Calculated properties

Ga1 Ni2 Si3(100) surface in #115, NSP calculation | DFT-r2SCAN | surface energy: 1.47 J/m2
Ac2 Ba6 Cu3 N6 O6 Sr4 in #71 | DFT-PBEsol | total magnetic moment per atom: 0.00 μB per atom
Y2Mo3N6 in P63/mcm | r2SCANh | theoretical energy gap: 0.64 eV
F4 Hf1 in #160 | r2SCAN+rVV10 | formation energy: -4.05 eV atom⁻¹; vs experiment: F4 Hf1 (monoclinic, C2/c): formation enthalpy -461.4 kcal/mol, or -4.002 eV/atom (298 K)
PbCdO₃·H₂O(013) surface in #38 | DFT-r2SCAN | surface energy: 0.61 J/m2
Na2Mg4GaAlTe8 in P1 | DFT-HSE06 | theoretical smallest direct gap: 2.53 eV | theoretical E_gap with SO coupling: 2.30 eV
C4 Cs1 Cu1 Pt1 in #67 | r2SCAN+rVV10 | formation energy: -0.06 eV atom⁻¹
F1 Mo2 Nb1 O8 in #11 | HSE06+D3 | formation energy: -2.12 eV atom⁻¹
Cd1 S2(100) surface in #61 | r2SCAN+rVV10 | surface energy: 0.49 J/m2
H2 Rb1 Zn1(111) surface in #127 | r2SCAN+rVV10 | surface energy: 0.00 J/m2
Au1 Pd6 Tc1 in #12 | DFT-PBEsol | shear modulus μ: 77 GPa | Young's modulus (Y): 206 GPa
Ru3 Ta2 Te1 in #139 | DFT-r2SCAN | cell volume per atom: 19.9 A^3/atom
Ge1 Li1 Y1 in #189 | DFT-r2SCAN | bulk modulus B_0: 64 GPa
Fe2 Mn1 Sn1 in #63 | DFT-r2SCAN | maximum on-site magnetic moment: 3.47 Bohr magnetons | magnetic polarization J: 1.72 T | absolute value of the spin polarization at E_F: 49 % | ferromagnetic stabilization energy relative to the lowest competing magnetic order: 13 meV per magnetic atom; vs experiment: Fe2 Mn1 Sn1 (P63/mmc): saturation moment per atom 1.468 μB (polycrystal, 10 K)
Ge31 Re1 Se24 Te8 in #160 | r2SCAN+rVV10 | cell volume per atom: 24.2 A^3/atom
Al1 C12 P1 Si10(112̄2) surface in #143 | DFT-r2SCAN (remark: may be polar) | surface energy: 3.42 J/m2
α-SrTa₂O₆ | DFT-HSE06 | theoretical energy gap: 4.82 eV; vs experiment: band gap 4.4 eV (orthorhombic)
Ge1 Si1 Y2(001) surface in #11 | DFT-r2SCAN | r2SCAN molecular adsorption energy of N₂: -0.92 eV
S24 V13 in #12 | DFT-r2SCAN | theoretical energy gap: 0.00 eV
Ga2 Mn1 in #2 | DFT-r2SCAN | maximum on-site magnetic moment: 3.47 Bohr magnetons | magnetic polarization J: 0.00 T | absolute value of the spin polarization at E_F: 0.00 % | ferromagnetic stabilization energy relative to the lowest competing magnetic order: -178 meV per magnetic atom
Al1 In1 La2 O6 in #36 | r2SCAN+rVV10 | formation energy: -3.11 eV atom⁻¹
double perovskite Ba₂MgWO₆ | r2SCAN, of the electrons alone, at long wavelengths | optical index n: 2.056 | birefringence δ: 0.000
Ga3 Li2 Ni2(0001) surface in #160, NSP calculation | DFT-r2SCAN (remark: perhaps lowered by a distortion) | surface energy: 0.70 J/m2
Ca1 O6 Ta2 in #26, interstitial H atom | r2SCAN, against HSE06's band edges | donor transition level below the conduction band minimum: 0.41 eV | acceptor ionization energy: 4.12 eV | deepest defect energy level (above the VBM or below the CBM, whichever is closer): 0.41 eV | E_f(H_i⁺) at the VBM referenced to H₂(g): -2.41 eV